crystal, symmetry, system, theory, remark, result, lab value
rutile-type O2Si, -, -, GW (G₀W₀@PBE), -, theoretical band gap 7.50 eV, "optical gap = 8.75 eV (single crystal, 290 K, optical absorption threshold)"
Cd2Na6Zn, "C2/m, monoclinic", -, PET-MAD-S 1.6 (machine-learned potential), without LO-TO splitting, highest optical phonon frequency at Γ 195 cm^-1, -
C3GeSi3Sn, "P3m1, trigonal", biaxially strained by +1% in the (0001) plane, DFT-LDA, -, DOS near EF (about ±0.4 eV) 0.143 states/eV per atom, -
Fe7Ni, "Im-3m, cubic", biaxially strained by +1.6% in the (111) plane, GGA-PBE, -, a 5.766 angstrom; ρ_calc 7.793 g/cc; average nearest-neighbor distance 2.457 angstrom; smallest first-neighbour distance of iron 2.457 angstrom; first-shell Fe bond distance (max.) 2.510 angstrom; perpendicular strain ε⊥ along the (111) normal -0.764 %, -
CdSb2Sn, "R3m, rhombohedral", -, SevenNet-l3i5 (machine-learned potential), -, atomic volume 36.3 Å³ per atom, -
BiSn, "P63/mmc, hexagonal", -, GGA-PBEsol, doubtful: it includes the strain energy of another functional's geometry, formation energy 0.06 eV atom⁻¹, -
β-ClCu, -, biaxially strained by +3% in the (0001) plane, GGA-PBE, -, strain energy 5.979 meV/atom; mean in-plane stress σ∥ (positive = tensile) 1.990 GPa, -
Al4CoIr, "Cmmm, orthorhombic", -, MACE-MPA-0 (machine-learned potential), -, formation energy -0.55 eV atom⁻¹, -
LuNi4P2, "P42/mnm, tetragonal", -, SCAN, -, DOS near EF (about ±0.4 eV) 0.646 states/eV per atom, -
InLiO, "P-42m, tetragonal", -, r²SCAN, -, DOS near EF (about ±0.4 eV) 0.240 states/eV per atom, -
GaN3Sc2, "P-3m1, trigonal", cell parameters taken from Sc2AlN3, SevenNet-l3i5 (machine-learned potential), -, VRH shear modulus G 101.4 GPa; aggregate Young's modulus Y (VRH) 265.5 GPa; single-crystal elastic constant C11 408.0 GPa; single-crystal elastic constant C12 169.2 GPa; single-crystal elastic constant C13 128.1 GPa; single-crystal elastic constant C33 428.2 GPa, -
O2Ti, "P42/nmc, tetragonal", P = 6 GPa, DFT-LDA, doubtful: it includes the strain energy of another functional's geometry, H − H_fluorite -105.7 meV/atom, -
rock-salt CSi, "Fm-3m, cubic", -, PBEsol+D3, without LO-TO splitting, highest optical phonon frequency at Γ 430 cm^-1, "CSi (3-layer polytype, F-43m): highest zone-centre phonon = 795 cm⁻¹ (Raman)"
L12 ScAl3, Pm-3m, on the lattice of ScGa3, GGA-PBE, -, average nearest-neighbor distance 2.916 angstrom; average Al-site bond length (12 nearest neighbors) 2.916 angstrom, -
MoSe2Te2W, "Cm, monoclinic", +2.4% uniaxial deformation along [010], HSE06@PBE, -, theoretical band gap 1.19 eV, -
C5PbSi5Sn, "P3m1, trigonal", P = 2 GPa, rev-vdW-DF2, -, change in cell volume -2.770 %, -